Computed values

| compound | space group | case | functional | volume [Å³/atom] | measured |
|---|---|---|---|---|---|
| PdSe | Fm-3m | - | GGA-PBEsol | 18 | PdSe (P42/mbc): volume 19.50 Å³/atom (153 K, diffraction) |
| tetragonal Sr2MnVO6 | P4/mmm, #123 | - | GGA-PBEsol | 11 | - |
| rhombohedral bismuth antimonide | R3m, #160 | biaxial ε∥ = +4.5%, (11-20) plane | PBE+D3(BJ) | 35 | - |
| tetragonal Zr2GeSiO8 | I-4, #82 | biaxial ε∥ = -3%, (001) plane | rigid-ion Morse (force field) | 10 | - |
| monoclinic ScCu2InO4 | C2/m, #12 | - | SevenNet-l3i5+D3(BJ) (machine-learned potential) | 13 | - |
| ZB gallium arsenide | - | - | GGA-PBEsol | 23 | volume 22.59 Å³/atom (diffraction) |
| hexagonal ThCu2H2 | P6/mmm, #191 | - | MS2 | 12 | - |
| tetragonal NaPb5 | P-421m, #113 | - | PET-OMat-S (machine-learned potential) | 35 | - |